Al2Ga [No. 164], uniaxial strain ∥ [0001]: +3%; DFT (PBE); calculated band gap 0.0 eV
SiO2 [P1], +2% biaxial strain in the (001) plane, other dimensions held; DFT (LDA) (remark: doubtful); directionally averaged hole effective mass (harmonic mean) 4.386 m0
rock-salt YSe [Fm-3m]; DFT (LDA); calculated band gap 0.0 eV [measured: band gap = 0 eV (a metal, no gap)]
Ta [Fm-3m]; DFT (PBE); density of electronic states g(E) within roughly 0.2 eV on either side of the Fermi level 1.222 states/eV per atom; mean magnitude of the group velocity on the Fermi surface 5.540 10⁵ m/s
Ga7N3As3P [R3m]; MACE-MPA-0 (machine-learned potential); mean atomic volume 18 Å3/atom
Al3AsSb2 [No. 156]; PET-OMAD-S (machine-learned potential) (remark: without LO-TO splitting); maximum zone-center phonon frequency (no LO-TO splitting) 345 cm^-1
PdP2 [No. 15]; DFT (r2SCAN); density ρ 5.538 g cm⁻³; avg. NN distance rNN 2.254 Å; a 6.891 Å; length of lattice vector b 5.859 Å; c-axis length 5.880 Å; angle between the a and c axes of the conventional cell 121.7 ° [measured: density = 5.631 g/cm³ (monoclinic, single crystal, X-ray density, single-crystal X-ray diffraction)]
InRu6La2Si3 [No. 25], +3% uniaxial deformation along [001], cell otherwise fixed; DFT (PBEsol) (remark: doubtful); largest La–ligand distance in the first coordination shell 4.006 Å
PdNiCoRuSi8 [No. 160]; r²SCAN+rVV10; density of electronic states g(E) within roughly 0.4 eV on either side of the Fermi level 0.257 states/eV per atom
GaIn2Sb3S9, 2D slab; DFT (r2SCAN) (remark: doubtful); VBM depth below vacuum 5.8 eV
AlB5P6 [No. 187]; PBE+D3(BJ); CBM effective mass 0.30 m0
MgZr2O5 [Cmcm]; DFT (PBE); CBM effective mass 1.48 m0
Ni2PtCo2 [No. 160]; SevenNet-l3i5 (machine-learned potential); bulk modulus K 160 GPa
LaKO2 [P63/mmc]; DFT (PBEsol); CBM effective mass 0.54 m0
KCu4Se3 [P4/mmm], +2.4% uniaxial strain along [100], other dimensions held; DFT (PBEsol); calculated band gap 0.0 eV [measured: unstrained KCu4Se3 (P4/mmm): band gap = 0 eV (metallic, no gap)]
Ag2SiTeO6 [No. 146], (0001) in-plane biaxial strain of +2.4%; DFT (LDA); εzz (z normal to the (0001) plane) -2.558 %
TiHfGe2 [No. 11], fixed HfTiSi2 cell; DFT (PBEsol); density of electronic states g(E) within roughly 0.2 eV on either side of the Fermi level 0.237 states/eV per atom
SnAu2InAg [No. 156], at p = 4 GPa; SevenNet-0 (machine-learned potential); mean atomic volume 21 Å3/atom
TaNbS5 [Amm2]; DFT (PBEsol); E_f -0.6 eV atom⁻¹
Mo2W2NbSi10 [No. 69], (100) in-plane biaxial strain of +1.6%; PET-OMAD-S (machine-learned potential); strain energy 10.34 meV per atom; average in-plane stress (tensile positive) 7.338 GPa
YAlN2 [P3m1], -2.4% biaxial strain in the (0001) plane; DFT (PBEsol); a 3.364 Å; c-axis length 11.16 Å; density ρ 4.371 g cm⁻³; avg. NN distance rNN 1.995 Å; distance from aluminum to the closest atom in its first coordination shell 1.873 Å; largest Al–ligand distance in the first coordination shell 2.013 Å
B5P3AsSb [R3m]; GFN1-xTB (tight binding); mean atomic volume 13 Å3/atom
GeSi5C6 [No. 156]; DFT (PBEsol); E_f -0.2 eV atom⁻¹
NbZrCaBaO6 [No. 216]; SevenNet-l3i5 (machine-learned potential); E_f -2.9 eV atom⁻¹